First-principles data

stishovite (silica), (100) face, 10.5 Å film / r2SCAN meta-GGA / E_vac − E_VBM 9.0 eV; vs experiment: SiO2 (amorphous): ionisation energy = 9.4 eV
rhombohedral Al2PAs (11-20) (R3m, no. 160), 7.9 Å film / WC / E_vac − E_VBM 5.7 eV
rhombohedral Bi2AgCoY2 (11-20) (R3m, no. 160), 4.6 Å film / DFT (PBEsol) / E_vac − E_VBM 3.6 eV
trigonal WSiC2 (11-20) (P3m1, no. 156), 4.6 Å film / DFT (PBE) / E_vac − E_VBM 4.9 eV
monoclinic BiSb3Te6 (Cm, no. 8), 2D sheet, 1 layer / DFT-LDA / E_vac − E_VBM 5.1 eV
BSb (F-43m), (110) surface, 3.7 Å film / vdW-DF-cx / E_vac − E_VBM 5.0 eV
polar orthorhombic hafnium oxide (100) (Pca21, no. 29), 10.4 Å film / DFT (PBE) / E_vac − E_VBM 7.2 eV
gallium nitride (10-10), 5.5 Å film / DFT (PBE) / E_vac − E_VBM 5.7 eV; vs experiment: GaN (P63mc): ionisation energy = 7.5 eV (p-type; sum of electron affinity and band gap)
hexagonal La2O2S (P-3m1), (11-20) surface, 6.1 Å film / PBE0@PBE / E_vac − E_VBM 5.1 eV
beta-GaS (P63/mmc), sheet, 1 layer / HSE06@PBE / E_vac − E_VBM 6.7 eV; vs experiment: GaS (P63/mmc): ionisation energy = 6.5 eV (ultraviolet photoemission in ultrahigh vacuum)
monoclinic Pb2SeTe (100) (C2/m, no. 12), 14.5 Å film / DFT (PBEsol) / E_vac − E_VBM 4.1 eV
cubic aluminum nitride (110) (F-43m, no. 216), 4.6 Å film / DFT (PBEsol) / E_vac − E_VBM 5.2 eV; vs experiment: AlN (P63mc): ionisation energy = 9.5 eV (air-exposed epitaxial film, unchanged after sputter and anneal, synchrotron ARUPS)